Calculated properties

[a calculation of effective masses (r2SCAN on HSE06's structure, without spin-orbit coupling)] MoZnBa2O6 (P-3m1, No. 164): average effective mass of holes with the r²SCAN functional = 6.85 mₑ, electron density-of-states effective mass = 7.76 mₑ, minimum directional electron effective mass = 1.43 mₑ, m*_e along the heaviest axis = 7.96 mₑ, energy separation to the next conduction band at the CBM = 0.51 eV, DOS effective mass m_d* for holes = 23.42 mₑ
[r2SCAN+rVV10] ZnHgTe2 (I-42d, No. 122): formation energy = -0.34 eV atom⁻¹
[r2SCAN with independent particles and HSE06's gap, at long wavelengths] Rb3BN2 (C2/c, No. 15), gap: HSE06, wavelength: 589, thickness: 500: n(0) (IPA) = 1.84, Δn(ω→0) in the IPA = 0.162
[r²SCAN] zinc sulfate (Pnma, No. 62): magnetic moment = 0.00 μB/atom
[r2SCAN+rVV10] barium hydride bromide (P4/nmm, No. 129): magnetic moment = 0.00 μB/atom
[r2SCAN, of the electrons alone, at long wavelengths] TaZnCsTe4 (I-4, No. 82): refraction index = 2.411, optical anisotropy Δn = 0.261
[r²SCAN] lanthanum(III) tungstate (Pbcn, No. 60): static dielectric constant ε_0 = 6.7
[HSE] K3OBr (C2/m, No. 12): computed bandgap = 1.88 eV
[r²SCAN] CuLiSbO4 (P2/m, No. 10) (remark: the magnetic order is undecided): largest local moment = 0.67 Bohr magnetons, magnetization = 0.14 T, energy of the lowest non-ferromagnetic order relative to the ferromagnetic state = 0.0 meV per magnetic atom
[the Bethe-Salpeter equation (on r2SCAN's bands)] CsB(OH)4·2H2O (P-421c, No. 114), gap: G0W0: Bethe-Salpeter binding energy E_b of the first singlet exciton = 1.136 eV, splitting between the lowest singlet and the lowest bright exciton = 620 meV, energy of the first non-dark singlet exciton relative to the lowest singlet = 0.000 meV, total oscillator strength of the lowest bright exciton = 1.73 per nm³, first bright exciton's oscillator strength in its most strongly absorbed polarisation = 5.2 per nm³, energy of the lowest singlet exciton relative to the lowest triplet = 151.3 meV
[r²SCAN] GaSi3P (R3m): volume per atom = 20.2 Å^3/atom
[a calculation of effective masses (r2SCAN on HSE06's structure, without spin-orbit coupling)] aluminum antimonate (Cmmm, No. 65): hole effective mass in the lightest direction = 1.06 mₑ, hole effective mass in the heaviest direction = 1.77 mₑ, separation ΔE between the top valence band and the next lower band at the hole band edge = 0.69 eV, closest approach in energy of the next band to the lowest conduction band in the vicinity of the CBM = 3.54 eV, minimum VB1–VB2 splitting over states near the VBM = 0.60 eV
[r2SCAN+rVV10] LiSbS2 (Pna21, No. 33): magnetic moment = 0.00 μB/atom
[r²SCAN] CuYAsI (P-3m1, No. 164): formation energy = -1.14 eV atom⁻¹
[G0W0 with spin-orbit coupling] InSiSe3 (R-3): computed bandgap = 1.88 eV
[r²SCAN] LiAg (Pnma): volume per atom = 16.1 Å^3/atom; vs measured: LiAg (Pm-3m): volume 15.90 Å³/atom (diffraction)
[GGA-PBE] PdCaSb (Pnma, No. 62), wavelength: 633, thickness: 10: smallest eigenvalue of the plasma frequency tensor = 2.99 eV, power reflection coefficient at 633 nm = 36 %, localized surface plasmon resonance quality factor −ε_1/ε_2 at 633 nm = 0.00, color coordinate L* = 70, red–green coordinate a* = -3, b* (yellowness/blueness) = -3
[r²SCAN] cubic IrSrO3: smallest eigenvalue of the plasma frequency tensor = 2.24 eV, total solar absorptance of a smooth, flat surface = 65 %, daylight transmission through a film of thickness 20 nm = 66 %
[r²SCAN] SnLaLi2 (Fm-3m, No. 225): intrinsic resistivity at 300 K = 31.6 micro-ohm cm
[r2SCAN+rVV10] CoRbCs2Cl6 (Fm-3m, No. 225): magnetic moment = 0.00 μB/atom
[GGA-PBEsol] MoScGeH (I4/mmm, No. 139): formation energy = -0.52 eV atom⁻¹
[GGA-PBEsol] CuSb2 (Pa-3, No. 205), wavelength: 633, thickness: 10: average C_abs/V of a small sphere in water (λ = 700–1350 nm) = 2.1 μm² per μm³, avg. imaginary dielectric constant from band-to-band transitions (800–2500 nm) = 64.6
[r2SCAN+rVV10] P-copper(I) tetrathiomolybdate: volume per atom = 21.2 Å^3/atom
[r2SCAN+rVV10] GaTeI (Pnnm, No. 58): hole effective mass in the heaviest direction = 38.79 mₑ, separation ΔE between the top valence band and the next lower band at the hole band edge = 0.01 eV, closest approach in energy of the next band to the lowest conduction band in the vicinity of the CBM = 0.00 eV, minimum VB1–VB2 splitting over states near the VBM = 0.00 eV, mean in-plane effective mass of holes m_h* = 0.60 mₑ